Ta3Nb5N12 (Pm) was studied in r2SCAN+SOC, where its computed Eg equals 0.00 eV. Within LDA, Hf substituting for Nb (14-fold site) in Nb3N (Pnma) (1 in 24) (remark: doubtful: it includes the strain energy of another functional's geometry) is found to have a substitutional energy of -0.43 eV. Within r2SCAN+SOC, Ag substituting for Au (site 2 of 2) in TaAu4 (C2/m) (1 in 24) is found to have a mean density of states in a window of roughly ±0.4 eV centred on EF of 0.602 states/eV per atom. Within PET-MAD-S 1.6 (machine-learned potential), the (010) surface of Sr2ZnNAs (P21/m) (8.0 Å film) is found to have a surface energy of 1.01 J m⁻². Within vdW-DF-C09, the (11-20) surface of BaLaNi2As2 (P-3m1) (8.2 Å film) is found to have an E_vac − EF of 3.00 eV. Vanadium replacing Ti in intermetallic TiAl2 (P63/mmc) (1/12 substitution) was studied in r2SCAN+rVV10, where its substitutional energy equals 1.01 eV. Within r²SCAN, a neutral Ca vacancy defect (site 1 of 3) in intermetallic Ca3Y (P4/nmm) (32-atom simulation cell) is found to have a mean outward relaxation of the nearest neighbours around the defect of -0.007 Å and a largest displacement magnitude among host-lattice atoms of 0.041 Å. Within HSE06, a neutral N interstitial defect in iridium aluminum oxide (IrAlO4) (I41md) (48-atom supercell, elemental reference states) (remark: doubtful: it includes the strain energy of another functional's geometry) is found to have a formation energy of 5.09 eV. rubidium silver gallium fluoride (RbAgGaF6) (C2) was studied in LDA (remark: doubtful: it includes the strain energy of another functional's geometry), where its formation energy per atom equals -2.28 eV/atom. The (010) face of Cd4HgS3Se2 (R3m) (thickness t = 4.2 Å) was studied in r²SCAN, where its computed min. direct gap equals 2.151 eV. Within HSE06, the (010) face of La3NPBi (P21/m) (thickness t = 4.3 Å) is found to have a computed min. direct gap of 0.849 eV. Within WC, a neutral O vacancy defect (next to 2 Ti and 2 V) in vanadium hafnium titanium oxide (V4HfTiO10) (Amm2) (48-atom simulation cell) is found to have a computed E_LUMO − E_HOMO of 0.000 eV. Within DD-r2SCANH, P replacing Mo in molybdenum(VI) oxide-II (P21/m) (1/8 substitution) is found to have a computed maximum gap around the Fermi energy of 3.177 eV, a computed E_LUMO − E_HOMO of 3.177 eV, a total spin moment per cell of 1 Bohr magnetons and a highest spin magnetic moment among all atomic sites of 0.679 Bohr magnetons. Experimentally, undoped MoO3 (Pnma) has a band gap of 2.8 eV (powder, diffuse reflectance). molybdenum indium oxide (MoInO4) (Cmmm) was studied in PBEsol, where its isotropic shear modulus μ (Hill approximation) equals 79.75 GPa, its modulus of elasticity (Hill average) equals 210.9 GPa, its highest spin magnetic moment among all atomic sites equals 0.592 Bohr magnetons, its Poisson's ratio (Hill) equals 0.322, its vL (polycrystal) equals 6.927 km/s and its aggregate shear-wave velocity VS equals 3.547 km/s. Within PBEsol, a slab model of the (100) surface of intermetallic CaPt2Ga2 (about 8 Å thick, orientation given in the ordered crystal's axes, with barium in place of the outermost calcium) is found to have a mean density of states in a window of roughly ±0.2 eV centred on EF of 0.483 states/eV per atom. intermetallic WCo7Rh (Imm2) was studied in r²SCAN, where its net magnetization equals 1.24 Bohr magnetons per atom.